EuCuBi (P63/mmc): calculated and measured properties

Band gap: experiment: 0 eV (hexagonal ZrBeSi-type, metallic, no gap) | calculated: r2SCAN 0.00 eV; PBEsol+SOC 0.00 eV; r2SCAN+rVV10 0.00 eV; HSE06 0.00 eV; PBEsol 0.00 eV
Lattice constant c: experiment: 8.536 Å; 8.521 Å (hexagonal ZrBeSi-type, single crystal, 180 K, single-crystal X-ray diffraction) | calculated: PBEsol 8.11 Å
Net moment: experiment: 2.43 μB (saturation moment per atom, hexagonal ZrBeSi-type, single crystal, in a saturating field, along c, 2 K, isothermal magnetisation up to 16 T); 2.383 μB (saturation moment per atom, hexagonal ZrBeSi-type, single crystal, in a saturating field, in the basal plane, 2 K, isothermal magnetisation up to 16 T) | calculated: PBEsol 2.33 μB/atom; PBEsol+SOC 2.319 μB/atom; r2SCAN+rVV10 2.337 μB/atom; r2SCAN 2.335 μB/atom; HSE06 2.336 μB/atom
Lattice constant a: experiment: 4.622 Å; 4.61 Å (hexagonal ZrBeSi-type, single crystal, 180 K, single-crystal X-ray diffraction) | calculated: PBEsol 4.575 Å